With PBE, we obtain for KBa2O (Cmme, No. 67) a net spin moment of 0.00 μ_B/atom.

With r2SCAN, we obtain for NiPdH2 (P4/mmm) a density ρ of 9.20 g/cm^3, an energy above the lowest-energy combination of other phases of 98 meV per atom, an E_coh of 3.32 eV/atom and an electronic density of states at the Fermi level N(EF) of 0.33 per eV per atom.

With PBE, we obtain for PuRh3 (Pm-3m, No. 221) a density ρ of 13.94 g/cm^3, an energy above the lowest-energy combination of other phases of -9 meV per atom, an E_coh of 5.52 eV/atom and an electronic density of states at the Fermi level N(EF) of 2.65 per eV per atom.

Calculations on CeRh5As3 (Cmcm) with PBE yield an atomic volume of 17.4 Å3/atom.

In the lab, NaSb (P21/c) shows a formation enthalpy of -66.2 kJ/mol. With r²SCAN+rVV10, we obtain for NaSb (P21/c, No. 14) a formation energy of -0.44 eV/atom.

With r2SCAN, we obtain for CuTa3Se6 (Cmc21) a density ρ of 8.36 g/cm^3, an energy above the lowest-energy combination of other phases of 5 meV per atom, an E_coh of 5.13 eV/atom and an electronic density of states at the Fermi level N(EF) of 0.51 per eV per atom.

With HSE06, we obtain for cubic double perovskite Ba2ZnWO6 a computed lowest direct bandgap of 4.64 eV, a computed band gap with SOC of 4.55 eV, a density ρ of 7.68 g/cm^3 and an energy above the lowest-energy combination of other phases of -4 meV per atom.

Calculations on Ta2WOs3Si3 (Ima2, No. 46) with PBE yield a density ρ of 15.03 g/cm^3, an energy above the lowest-energy combination of other phases of 85 meV per atom, an E_coh of 7.43 eV/atom and an electronic density of states at the Fermi level N(EF) of 0.73 per eV per atom.

With HSE06, we obtain for BP3N6 (P21, No. 4) a computed lowest direct bandgap of 4.48 eV.

With r2SCAN, we obtain for Tm3SiN (Cmcm, No. 63) an atomic volume of 19.5 Å3/atom.

Calculations on Ir4PtB2 (R-3m, No. 166) with r2SCAN yield a net spin moment of 0.00 μ_B/atom.

Calculations on Li3Cd (Pm-3m, No. 221) with r2SCAN yield an atomic volume of 18.5 Å3/atom.

Calculations on Hf4Sb2H (I4/mmm, No. 139) with r2SCAN yield a density ρ of 11.99 g/cm^3, an energy above the lowest-energy combination of other phases of 42 meV per atom, an E_coh of 5.19 eV/atom and an electronic density of states at the Fermi level N(EF) of 0.34 per eV per atom.

With r²SCAN+U, we obtain for Ba2Fe2O5 (I4/mmm, No. 139) a formation energy of -2.28 eV/atom.

Calculations on La2NiReO6 (R-3) with r²SCAN+U+rVV10 yield a density ρ of 8.31 g/cm^3.

With r2SCAN, we obtain for ScInS2 (R-3m, No. 166) an atomic volume of 22.7 Å3/atom.

Measurements on TlAgTe (Pnma) find a volume of 27.63 Å³/atom (diffraction). With r2SCAN, we obtain for TlAgTe (Pnma) an atomic volume of 28.5 Å3/atom.

With HSE06, we obtain for MoSI (F-43m, No. 216) a computed lowest direct bandgap of 1.89 eV.

With PBE, we obtain for YBiTe3 (R3m, No. 160) a net spin moment of 0.00 μ_B/atom.

With r²SCAN+rVV10, we obtain for SrScF5 (Immm, No. 71) a B0 of 68 GPa.

With PBE, we obtain for MgCu4In (F-43m, No. 216) a formation energy of -0.11 eV/atom.

With HSEsol, we obtain for MgAl2Te4 (I-4, No. 82) a net spin moment of 0.00 μ_B/atom.

With r2SCAN, we obtain for LiScGeO4 (Pnma, No. 62) a formation energy of -2.69 eV/atom.

Calculations on Fe6RhAs (I4/mmm) with r2SCAN yield a computed bandgap of 0.00 eV.

With r²SCAN+rVV10, we obtain for Ag2CrO2 (P-3m1, No. 164) a net spin moment of 0.56 μ_B/atom.

Calculations on Y3O3(BO3) (R3c, No. 161) with HSE06 yield a computed lowest direct bandgap of 4.68 eV and a density ρ of 4.51 g/cm^3.

With r2SCAN, we obtain for Cd2SeS (Pmc21, No. 26) a formation energy of -0.78 eV/atom.

Calculations on Re3Ni4Ir (P-6m2) with r2SCAN yield a computed bandgap of 0.00 eV.

With HSEsol, we obtain for LaYCu2Te4 (P-3m1, No. 164) a formation energy of -1.14 eV/atom.

With r²SCAN+U, we obtain for CuMn2F6 (P21/c, No. 14) an atomic volume of 12.6 Å3/atom.

Calculations on FeGa2 (I-42d) with r2SCAN yield an atomic volume of 14.1 Å3/atom.

Calculations on Y3Ni2CuGa3 (P-62m, No. 189) with r2SCAN yield a net spin moment of 0.00 μ_B/atom.